Simulation summary

Crystal; Symmetry; Case; Functional; Result; observed
Zn4Hg2Cd2SeS7; #6; under +1.5% shear between [010] and [001]; HSE06; theoretical minimum direct energy gap 1.731 eV; -
Zr3HfO8; #166; -; HSE06; theoretical minimum direct energy gap 5.380 eV; -
Na3Ag3As2; R-3m; +1.2% uniaxial strain along [1-100]; HSE06; "theoretical minimum direct energy gap 1.100 eV; strain-induced change in total energy 0.268 meV per atom; uniaxial stress σ (positive in tension) 0.316 GPa"; -
Hf2SnS4Se2; P3m1; -; rev-vdW-DF2; theoretical minimum direct energy gap 1.158 eV; -
BaIn2SnO6; R-3; -; PBEsol; theoretical minimum direct energy gap 2.501 eV; -
Au2MgF12; #115; at 1.5 GPa; B3LYP; theoretical minimum direct energy gap 3.500 eV; -
SnZrTiSe6; #149; -; PBEsol0; theoretical minimum direct energy gap 1.331 eV; -
cubic perovskite SrSiO3; -; -1.5% biaxial strain in (001), no Poisson relaxation; HSE06; "theoretical minimum direct energy gap 5.927 eV; hole eff. mass (directional harmonic avg.) 0.864 m_e; strain-induced change in total energy 8.006 meV per atom; average in-plane stress (σxx + σyy)/2 (tensile > 0) -8.577 GPa"; -
Mg2PN3; #64; -; SCAN+rVV10; theoretical minimum direct energy gap 3.874 eV; -
Zn2Ag4SiGeSe4Te4; #5; -; HSE06; "theoretical minimum direct energy gap 1.374 eV; hole eff. mass (directional harmonic avg.) 0.280 m_e"; -
In2TeSe; -; sheet; evGW0@r2SCAN; theoretical minimum direct energy gap 2.711 eV; -
anatase-type ZrO2; -; -; HSE06; theoretical minimum direct energy gap 5.811 eV; ZrO2 (monoclinic, P21/c): smallest direct gap 5.3 eV (electron energy loss spectroscopy)